Simulation summary

Calculations on InGaSSe (space group P3m1) (-2.4% biaxial strain in the (0001) plane) with PBE+D3(BJ) yield a volume per atom of 24.5 Å^3/atom.

With DFT (PBEsol), we obtain for ZrNbN2 (space group Imma) a volume per atom of 11.1 Å^3/atom.

Calculations on PtCu (space group P4/mmm) with PET-OMat-S (machine-learned potential) yield a volume per atom of 13.8 Å^3/atom.

With rigid-ion Morse (force field), we obtain for B3 ZnO (+0.8% uniaxial strain along [111]) a volume per atom of 11.7 Å^3/atom. In experiments on unstrained ZnO (P63mc), the volume is 11.90 Å³/atom (298 K, diffraction).